First-principles data

rhombohedral PbBr2 (lead bromide) in R-3m; HSE06; calculated band gap: 3.4 eV [measured: PbBr2 (Pnma): band gap 4.1 eV (8 K, two-photon excitation spectroscopy)]
CdBe4S3Se2 in R3m; PBEsol; volume: 17 Å³ per atom
orthorhombic Pb2ZrTiO6 (PZT 50/50) in Pmm2, +0.5% (001) biaxial strain; PBEsol (remark: without LO-TO splitting); highest zone-center phonon frequency: 707 cm⁻¹
rutile nickel fluoride; CHGNet 0.3.0 (machine-learned potential) (remark: without LO-TO splitting); highest zone-center phonon frequency: 402 cm⁻¹
KLaZr2O6 in I-42m, -2.4% biaxial strain in the (001) plane; r2SCAN; strain normal to the (001) plane: 1.761 %
orthorhombic MnFe2PdB2 in Cmm2, +3% biaxial strain in (100), no Poisson relaxation; PBEsol (remark: doubtful); energy relative to the unstrained cell: 29.93 meV/atom
rhombohedral LiBiO3 (lithium bismuthate) in R-3c; PBEsol; formation energy: -1.3 eV per atom
trigonal MgHgSeTe in P3m1; PBEsol; formation energy: -0.5 eV per atom